Computed values

Au3HfTe4 (space group P-43m); r2SCAN; shear elastic modulus: 14 GPa; modulus of elasticity: 36 GPa
SrCa3O4 (space group R-3m); r²SCAN+rVV10; shear elastic modulus: 76 GPa; modulus of elasticity: 186 GPa
D88 Ti5Si3; r²SCAN+rVV10; shear elastic modulus: 104 GPa; modulus of elasticity: 254 GPa [expt.: shear modulus 96 GPa (single crystal, Hill average of elastic constants measured by resonance), Young's modulus 225 GPa (Mn5Si3 type)]
HfY2N (space group Immm); r2SCAN; shear elastic modulus: 47 GPa; modulus of elasticity: 119 GPa
HfTiRh2 (space group P4/mmm); r2SCAN; shear elastic modulus: 53 GPa; modulus of elasticity: 146 GPa
BaRbPO4 (space group Pnma); r²SCAN+rVV10; shear elastic modulus: 33 GPa; modulus of elasticity: 86 GPa
Ga15Ir24La8As (space group Cmm2); r2SCAN; shear elastic modulus: 92 GPa; modulus of elasticity: 236 GPa
Ca(OH)2 (space group P21/c); r2SCAN; shear elastic modulus: 36 GPa; modulus of elasticity: 88 GPa [expt.: Ca(OH)2 (P-3m1): shear modulus 20.9 GPa (single crystal, Brillouin scattering), Young's modulus 52.2 GPa (single crystal, Brillouin scattering)]
Bi3InZr5 (space group P63/mcm); r2SCAN; shear elastic modulus: 56 GPa; modulus of elasticity: 142 GPa
Sn4Cd4Sr3 (space group Immm); r2SCAN; shear elastic modulus: 24 GPa; modulus of elasticity: 62 GPa
Ga2FeSe4 (space group I-4); r2SCAN; shear elastic modulus: 17 GPa; modulus of elasticity: 46 GPa
PbCdLi6 (space group R-3m); r²SCAN+rVV10; shear elastic modulus: 17 GPa; modulus of elasticity: 41 GPa
Ir; r2SCAN; shear elastic modulus: 240 GPa; modulus of elasticity: 594 GPa [expt.: shear modulus 220 GPa (298 K), Young's modulus 530 GPa]
Sr2AgGe3 (space group Fmmm); r2SCAN; shear elastic modulus: 39 GPa; modulus of elasticity: 94 GPa
Pt5Mg2Ge (space group Pbam); r2SCAN; shear elastic modulus: 77 GPa; modulus of elasticity: 204 GPa
Sn15CuFe48 (space group Fmm2); r2SCAN; shear elastic modulus: 51 GPa; modulus of elasticity: 133 GPa